DFT results

We ran PBEsol on cubic Cs₂RbAsF₆ in Fm3̄m ([110] axis strained by +1.6%, remaining dimensions unchanged) (remark: without LO-TO splitting) and found that its highest Γ-point phonon frequency is 467 cm⁻¹. We ran r2SCAN on GeSi11C2 in R3m (-1.6% uniaxial strain along [0001]) (remark: without LO-TO splitting) and found that its highest Γ-point phonon frequency is 755 cm⁻¹. We ran LDA on α-Ti in P63/mmc (remark: without LO-TO splitting) and found that its highest Γ-point phonon frequency is 210 cm⁻¹. When cubic Ra₂LaAsO₆ in Fm3̄m is calculated with r2SCAN (remark: without LO-TO splitting), the highest Γ-point phonon frequency is 702 cm⁻¹. We ran HSE06 on tetragonal MgPt₂In in I4/mmm (remark: without LO-TO splitting) and found that its highest Γ-point phonon frequency is 286 cm⁻¹. We ran PET-OMat-S (machine-learned potential) on γ′-trinickel aluminide (remark: without LO-TO splitting) and found that its highest Γ-point phonon frequency is 331 cm⁻¹. We ran r2SCAN on TaRhNi4 in F-43m (+0.75% biaxial strain in the (001) plane) (remark: without LO-TO splitting) and found that its highest Γ-point phonon frequency is 426 cm⁻¹. When VRu2Zn in P4/mmm is calculated with PBEsol (remark: without LO-TO splitting), the highest Γ-point phonon frequency is 256 cm⁻¹. When rhombohedral platinum diselenide in R3̄m (P = 1 GPa) is calculated with HSE06+D3(BJ) (remark: without LO-TO splitting), the highest Γ-point phonon frequency is 247 cm⁻¹. When monoclinic InAl₂GaAs₂Sb₂ in Pm (+0.75% (010) biaxial strain) is calculated with PBEsol (remark: without LO-TO splitting), the highest Γ-point phonon frequency is 344 cm⁻¹. When HfWB2 in Amm2 is calculated with PBEsol (remark: without LO-TO splitting), the highest Γ-point phonon frequency is 633 cm⁻¹. We ran r2SCAN on K2InLiTeSe in I212121 (on the lattice of K2NaLiTeSe) (remark: without LO-TO splitting) and found that its highest Γ-point phonon frequency is 295 cm⁻¹. We ran SevenNet-l3i5 (machine-learned potential) on orthorhombic PdAu₅ in Cmmm (in the unit cell of NiAu₅) (remark: without LO-TO splitting) and found that its highest Γ-point phonon frequency is 146 cm⁻¹. When rhombohedral LaInSe₂ in R3m (in the unit cell of YInSe₂) is calculated with r2SCAN (remark: without LO-TO splitting), the highest Γ-point phonon frequency is 172 cm⁻¹. We ran r2SCAN on triclinic GaAsSSe₃ in P1 (in the unit cell of GaPSSe₃) (remark: without LO-TO splitting) and found that its highest Γ-point phonon frequency is 389 cm⁻¹. We ran HSE06 on BaSrMg in F-43m (remark: without LO-TO splitting) and found that its highest Γ-point phonon frequency is 140 cm⁻¹. We ran PBEsol on orthorhombic Ca₂Pt₅AuAl₄ in Cmmm (under uniaxial strain of +0.75% in the [001] direction) (remark: without LO-TO splitting) and found that its highest Γ-point phonon frequency is 416 cm⁻¹. We ran PBEsol on MgPtCu4 in F-43m (remark: without LO-TO splitting) and found that its highest Γ-point phonon frequency is 362 cm⁻¹. We ran HSE06 on orthorhombic In₂Ga₄PAs₅ in Pmm2 (under uniaxial strain of -1.2% in the [001] direction) (remark: without LO-TO splitting) and found that its highest Γ-point phonon frequency is 363 cm⁻¹. When monoclinic Al₄NP₂As in Cm (in the unit cell of Ga₄NP₂As) is calculated with MACE-MPA-0 (machine-learned potential) (remark: without LO-TO splitting), the highest Γ-point phonon frequency is 571 cm⁻¹. We ran r2SCAN on orthorhombic Ge₇C in Amm2 (remark: without LO-TO splitting) and found that its highest Γ-point phonon frequency is 534 cm⁻¹. When orthorhombic In₂Al₂PSb₃ in Pmm2 is calculated with PET-OMat-S (machine-learned potential) (remark: without LO-TO splitting), the highest Γ-point phonon frequency is 335 cm⁻¹. We ran PET-OMAD-S (machine-learned potential) on orthorhombic Ca₄NAsTe in Cmcm (remark: without LO-TO splitting) and found that its highest Γ-point phonon frequency is 487 cm⁻¹. We ran LDA on galena (PbS) in Fm-3m (remark: without LO-TO splitting) and found that its highest Γ-point phonon frequency is 80 cm⁻¹. Measurements on PbS (Fm-3m) find a highest zone-centre phonon of 65.04 cm⁻¹ (300 K, zone-centre TO phonon). We ran r2SCAN on rhombohedral RbKNb₂O₆ in R3m (remark: without LO-TO splitting) and found that its highest Γ-point phonon frequency is 883 cm⁻¹. When rhombohedral ZnHfO₃ in R3c (under uniaxial strain of +0.75% in the [11̄00] direction) is calculated with PBEsol (remark: without LO-TO splitting), the highest Γ-point phonon frequency is 743 cm⁻¹. We ran PET-OMAD-S (machine-learned potential) on tetragonal Li₂MgHgAs₂ in P4̄m2 (remark: without LO-TO splitting) and found that its highest Γ-point phonon frequency is 354 cm⁻¹. We ran PBEsol on orthorhombic SnPbSi₂O₈ in Cmm2 (remark: without LO-TO splitting) and found that its highest Γ-point phonon frequency is 814 cm⁻¹. We ran HISS+SOC on monoclinic Li₃Ag₂AuF₆ in C2/m (remark: without LO-TO splitting) and found that its highest Γ-point phonon frequency is 556 cm⁻¹. When Sc2AuIn in P4/mmm (at 1 GPa) is calculated with HSE03 (remark: doubtful: differences from other cells or methods may come from unequal k-meshes, smearings or other settings; without LO-TO splitting), the highest Γ-point phonon frequency is 243 cm⁻¹. We ran PET-OMAD-S (machine-learned potential) on cubic ZnIr₂S₄ in Fd3̄m (remark: without LO-TO splitting) and found that its highest Γ-point phonon frequency is 407 cm⁻¹. We ran PET-MAD-S 1.6 (machine-learned potential) on InGa4P2Sb3 in R3m (at 1 GPa) (remark: without LO-TO splitting) and found that its highest Γ-point phonon frequency is 363 cm⁻¹.